{"compound": "2H-MoS2", "space_group": "P63/mmc", "method": "r2SCAN+rVV10", "remark": "without LO-TO splitting", "highest phonon wavenumber at q = 0 (without LO–TO splitting) [cm-1]": 474, "measured": "highest zone-centre phonon 470 cm⁻¹ (300 K, infrared reflectivity)"}
{"compound": "double perovskite Ca₂ScNbO₆", "method": "r²SCAN", "remark": "without LO-TO splitting", "highest phonon wavenumber at q = 0 (without LO–TO splitting) [cm-1]": 793}
{"compound": "jeppeite (K₂Ti₆O₁₃)", "method": "HSE06", "remark": "without LO-TO splitting", "highest phonon wavenumber at q = 0 (without LO–TO splitting) [cm-1]": 940}
{"compound": "Na₂SnSe₃", "space_group": "Cc", "method": "r2SCAN+rVV10", "remark": "without LO-TO splitting", "highest phonon wavenumber at q = 0 (without LO–TO splitting) [cm-1]": 270}
{"compound": "LiTlO₂", "space_group": "I4₁/amd", "method": "r²SCAN", "remark": "without LO-TO splitting", "highest phonon wavenumber at q = 0 (without LO–TO splitting) [cm-1]": 455}
{"compound": "beta-Li₂SO₄", "method": "r2SCAN+rVV10", "remark": "without LO-TO splitting", "highest phonon wavenumber at q = 0 (without LO–TO splitting) [cm-1]": 1206, "measured": "highest zone-centre phonon 1194 cm⁻¹ (Raman)"}
{"compound": "BaP₂O₅F₂", "space_group": "C2", "method": "LDA", "remark": "without LO-TO splitting", "highest phonon wavenumber at q = 0 (without LO–TO splitting) [cm-1]": 1256}
{"compound": "NaVO₃", "space_group": "R3c", "method": "r²SCAN", "remark": "without LO-TO splitting", "highest phonon wavenumber at q = 0 (without LO–TO splitting) [cm-1]": 935}
{"compound": "BiSeI", "space_group": "Cmc2₁", "method": "r2SCAN+rVV10", "remark": "without LO-TO splitting", "highest phonon wavenumber at q = 0 (without LO–TO splitting) [cm-1]": 188, "measured": "BiSeI (Pnma): highest zone-centre phonon 181 cm⁻¹ (film, Raman)"}
{"compound": "demicheleite-(Cl) (BiSCl)", "space_group": "Pnma", "method": "r2SCAN+rVV10", "remark": "without LO-TO splitting", "highest phonon wavenumber at q = 0 (without LO–TO splitting) [cm-1]": 304}
{"compound": "TlI", "space_group": "Cmcm", "method": "r²SCAN", "remark": "without LO-TO splitting", "highest phonon wavenumber at q = 0 (without LO–TO splitting) [cm-1]": 66}
{"compound": "Tl2Hg3S4", "space_group": "C2/c", "method": "r2SCAN+rVV10", "remark": "without LO-TO splitting", "highest phonon wavenumber at q = 0 (without LO–TO splitting) [cm-1]": 352}